r²SCAN run on nantokite (CuCl), (110) surface plane, 16.8 Å thick film (remark: doubtful: the cells may differ in a second way, such as a distortion that only some of them made, so their differences needn't come from the stated change) finished: EA = 3.9 eV
GGA-PBEsol run on In5AlAs2P4 in Pmm2 finished: average volume per atom = 25 Å^3/atom
GGA-PBE run on ZrGa3 (100) in I4/mmm, 5.9 Å thick film finished: N(E) within ~0.2 eV of EF = 0.611 states/eV per atom
GGA-PBE run on R-phase BiFeO3 finished: largest local magnetic moment (spin contribution) = 3.522 μB; vs experiment: ordered moment 3.9 μB (for Fe, give or take 0.2, including the spin that spreads onto neighbouring oxygen, at 5 K, by inelastic neutron scattering, on a single crystal)
HSEsol run on ZnTe (110) in F-43m, 6.6 Å thick film finished: theoretical smallest direct gap = 2.568 eV; vs experiment: bulk ZnTe (cubic, F-43m): band gap 2.25 eV (300 K)
LDA run on Ti3Cu2Al in Pmmn finished: N(E) within ~0.4 eV of EF = 0.645 states/eV per atom
MACE-MPA-0+D3(BJ) (machine-learned potential) run on Cd2InGa3O8 in R-3m finished: Voigt–Reuss–Hill shear modulus = 49.09 GPa, VRH Young's modulus = 132.5 GPa, highest zone-center phonon frequency of the computed cell = 652.1 1/cm, mixing energy relative to CdIn2O4 and CdGa2O4 in the Fd-3m structure = 12.07 meV atom⁻¹
PBE+D3(BJ) run on In3PSb2 in P3m1, Sn substituting for In (next to 1 P and 3 Sb), 1 in 12 finished: N(E) within ~0.4 eV of EF = 0.123 states/eV per atom